First-principles data

Q: What does PBEsol give for cubic InZnNiPd in F-43m, No. 216?
A: The formation enthalpy is -0.31 eV atom⁻¹.

Task: estimate the HSE06 result for trigonal CoSnMgF6 in P312, No. 149.
Answer: formation enthalpy -2.80 eV atom⁻¹

Task: estimate the rev-vdW-DF2 result for Ga8Se5S3 in P3m1.
Answer: formation enthalpy -0.62 eV atom⁻¹

Task: estimate the PBEsol result for monoclinic HgCdBeTe3 in Cm, No. 8.
Answer: formation enthalpy -0.26 eV atom⁻¹

Task: estimate the HSE06 result for a sheet of SnGeS2Se2 in P21/m (1 layer) (remark: doubtful: it includes the strain energy of another functional's geometry).
Answer: formation enthalpy -0.26 eV atom⁻¹

Task: estimate the HSE06 result for Ni5CuAl4 in P4/mmm (remark: doubtful: it includes the strain energy of another functional's geometry).
Answer: formation enthalpy -0.57 eV atom⁻¹

Task: estimate the SevenNet-0 (machine-learned potential) result for orthorhombic Ni2Hf3Ge3 in Cmcm, No. 63.
Answer: formation enthalpy -0.74 eV atom⁻¹

Q: What does PET-MAD-S 1.6 (machine-learned potential) give for tetragonal SnTl2FCl5 in I4mm, No. 107?
A: The formation enthalpy is -1.45 eV atom⁻¹.

Q: What does LDA give for tetragonal AlCuNi2 in I4/mmm, No. 139 (remark: doubtful: it includes the strain energy of another functional's geometry)?
A: The formation enthalpy is -0.42 eV atom⁻¹.
Experimentally, AlCuNi2 (alloy, Pm-3m) has a formation enthalpy of -155.6 kJ/mol (high-temperature direct reaction calorimetry).

Q: What does r²SCAN give for tetragonal AlAuS2 in P42/m, No. 84?
A: The formation enthalpy is -0.80 eV atom⁻¹.

Task: estimate the vdW-DF2 result for Be2SnPbSb4 in I-4.
Answer: formation enthalpy 0.06 eV atom⁻¹

Q: What does MACE-MPA-0 (machine-learned potential) give for Ge4Se7O in P1?
A: The formation enthalpy is -0.37 eV atom⁻¹.

Task: estimate the r2SCAN+rVV10 result for monoclinic Pb5SnSe8 in C2/m, No. 12.
Answer: formation enthalpy -0.46 eV atom⁻¹

Task: estimate the PBEsol result for tetragonal MnRb2F5 in P4/mmm, No. 123 (remark: not the ground state).
Answer: formation enthalpy -2.69 eV atom⁻¹

Task: estimate the HSE06 result for orthorhombic In4RuLa in Pmma, No. 51 (remark: doubtful: it includes the strain energy of another functional's geometry).
Answer: formation enthalpy -0.48 eV atom⁻¹

Q: What does r2SCAN+SOC give for rhombohedral Hf2S3 in R-3, No. 148 (remark: doubtful: it includes the strain energy of another functional's geometry)?
A: The formation enthalpy is -1.74 eV atom⁻¹.

Q: What does r2SCAN+D3(BJ) give for monoclinic Ga2Te4S in C2/m, No. 12?
A: The formation enthalpy is -0.20 eV atom⁻¹.

Q: What does LDA give for trigonal HfAg2Cl6 in P-31m, No. 162 (remark: doubtful: it includes the strain energy of another functional's geometry)?
A: The formation enthalpy is -1.32 eV atom⁻¹.

Q: What does HSE06 give for V5SeS3 in Cm (remark: doubtful: it includes the strain energy of another functional's geometry)?
A: The formation enthalpy is -0.99 eV atom⁻¹.

Task: estimate the PBEsol result for Ti2GaN in P63/mmc.
Answer: formation enthalpy -1.35 eV atom⁻¹

Q: What does PET-OMAD-S+D3(BJ) (machine-learned potential) give for monoclinic Sb2ScBiSe3Te3 in Pm, No. 6?
A: The formation enthalpy is -0.54 eV atom⁻¹.

Task: estimate the PET-OMat-S (machine-learned potential) result for monoclinic Al3Ag5 in C2/m, No. 12.
Answer: formation enthalpy -0.07 eV atom⁻¹

Task: estimate the rev-vdW-DF2 result for TaSe2H in R3m.
Answer: formation enthalpy -0.75 eV atom⁻¹

Q: What does HSE06 give for Zr2TiGaC in Cmcm?
A: The formation enthalpy is -0.75 eV atom⁻¹.